Simulation summary

GGA-PBE predicts that CdHg3STe3 in Pmm2 (remark: without LO-TO splitting) has a highest phonon wavenumber at q = 0 (without LO–TO splitting) of 214 1/cm.

GGA-PBEsol gives Al6As2P3Sb in C2 a directional harmonic mean hole mass ⟨1/mh*⟩⁻¹ of 0.275 m₀.

r2SCAN meta-GGA gives Ga4Sb3As in Amm2 (at 1.5 GPa) a calculated band-gap energy of 0.00 eV. In the lab, GaAs0.25Sb0.75 (alloy, F-43m) at ambient pressure shows a band gap of 0.68 eV (polycrystal, 300 K, optical).

GGA-PBEsol predicts that NbO5Ta in Pm (+2% uniaxial strain parallel to [100]) (remark: doubtful) has a conduction-band effective mass of 0.72 m₀.

PET-OMAD-S (machine-learned potential) predicts that ordered GaAs0.75Sb0.25 in R3m (biaxial ε∥ = -1.6%, (0001) plane) has a total energy per atom referenced to zero strain of 5.154 meV atom⁻¹ and an avg. in-plane stress (+ = tension) of -2.175 GPa.

HSE06 hybrid DFT predicts that a sheet of Bi3SbS6 has a calculated band-gap energy of 1.44 eV.

GGA-PBE predicts that SnTe in R-3m has a calculated band-gap energy of 0.00 eV. As measured, SnTe (rock salt, Fm-3m) has a band gap of 0.18 eV.

HSE06 hybrid DFT gives CsLiO6Ta2 in Fm-3m a calculated min. direct gap of 3.445 eV.

GGA-PBEsol gives Ga2InP3 in Imm2 an atomic volume of 21.7 Å³ per atom.

SevenNet-l3i5 (machine-learned potential) gives Ge3Si2Sn in Imm2 (-1% uniaxial strain parallel to [010]) an atomic volume of 23.9 Å³ per atom.

SevenNet-l3i5 (machine-learned potential) gives N2TiV in Pmm2 an atomic volume of 9.2 Å³ per atom.

SCAN gives MgO2Pb in P4mm a directional harmonic mean hole mass ⟨1/mh*⟩⁻¹ of 1.288 m₀.

GGA-PBEsol predicts that La3N5Sc2 in C2/m (at 1.5 GPa) has a d_max from Sc to its first coordination shell of 2.615 angstrom and a ΔV/V of -1.084 %.

GGA-PBE gives ordered Sc0.6In0.4N in R-3m a Debye temperature from elastic constants of 614.2 K.

PET-OMat-S (machine-learned potential) predicts that In3O6V in R3 has an atomic volume of 12.6 Å³ per atom.

HSE06 hybrid DFT gives ordered MoS0.5Te1.5 in Imm2 (biaxial ε∥ = -1%, (010) plane) a calculated min. direct gap of 1.112 eV.

GGA-PBE gives Se5Te in C2 (at 1.5 GPa) an atomic volume of 26.6 Å³ per atom.

GGA-PBE gives AuSbS2 in C2/m an a of 7.004 angstrom, a b-axis lattice constant of 3.875 angstrom, a c-axis lattice parameter of 7.362 angstrom, a theoretical density of 7.205 g/cc, a mean NN distance of 2.641 angstrom and a cell angle beta (conventional cell) of 118.0 °.

PBE+D3(BJ) predicts that AlB3N4 in P-6m2 has a calculated min. direct gap of 2.415 eV.

PBE+D4 predicts that LiBaCl3 in Pm-3m has a compression modulus of 37 GPa.

GGA-PBE predicts that thortveitite-type In2Ge2O7 in C2/m (+2.4% biaxial strain in the (010) plane) (remark: doubtful) has a directional harmonic mean hole mass ⟨1/mh*⟩⁻¹ of 0.988 m₀.

r2SCAN meta-GGA gives rh-In2O3 (sheared by +3% between the [1-100] and [0001] axes) a lowest Γ-point phonon frequency excluding acoustic modes (imaginary reported as negative) of 126.6 1/cm, a mean high-frequency relative permittivity of 4.475 and a static refractive index n(0) averaged over directions of 2.115. When unstrained In2O3 (Ia-3) is measured, the electronic permittivity is 4.08 (single crystal) and the refractive index is 1.958.

GGA-PBE predicts that InSc3N4 in P4/mmm has a compression modulus of 187 GPa.

r2SCAN meta-GGA gives Na3P in Fm-3m (remark: without LO-TO splitting) a highest phonon wavenumber at q = 0 (without LO–TO splitting) of 208 1/cm.

GGA-PBEsol predicts that Al6As5P in Pm has a conduction-band effective mass of 0.30 m₀.

MACE-MPA-0 (machine-learned potential) gives ordered PbS0.5Se0.5 in C2/m (remark: without LO-TO splitting) a highest phonon wavenumber at q = 0 (without LO–TO splitting) of 191 1/cm.

DFT-LDA predicts that Zn4P2S in P4/mmm has an atomic volume of 16.6 Å³ per atom.

PBE+D3(BJ) predicts that SbScSe2Te in R3m has a compression modulus of 43 GPa.

SevenNet-l3i5 (machine-learned potential) predicts that C3Nb4Ta2 in P-3m1 (-0.75% uniaxial strain parallel to [1-100]) has a total energy per atom referenced to zero strain of 0.609 meV atom⁻¹ and an axial stress under uniaxial loading (tensile positive) of -1.810 GPa.

MACE-MPA-0 (machine-learned potential) gives Cu2O in Pn-3m (biaxial ε∥ = -1.2%, (001) plane) (remark: without LO-TO splitting) a highest phonon wavenumber at q = 0 (without LO–TO splitting) of 606 1/cm. In experiments on unstrained Cu2O (cuprite, Pn-3m), the highest zone-centre phonon is 605 cm⁻¹ (single crystal, infrared reflectance with Kramers-Kronig transformation).

SevenNet-0 (machine-learned potential) gives Ir2NiPtSi4 in Pm (+1.5% uniaxial strain parallel to [001]) an atomic volume of 14.3 Å³ per atom.

LDA (VWN) gives FeCo2Pt in Pmm2 a DOS near EF (about ±0.2 eV) of 0.978 states/eV per atom, an average Fermi velocity of 2.524 10⁵ m/s, an electron spin polarization in an energy window around EF of -45.32 % and a maximum spin magnetic moment on a single atom of 2.666 μ_B.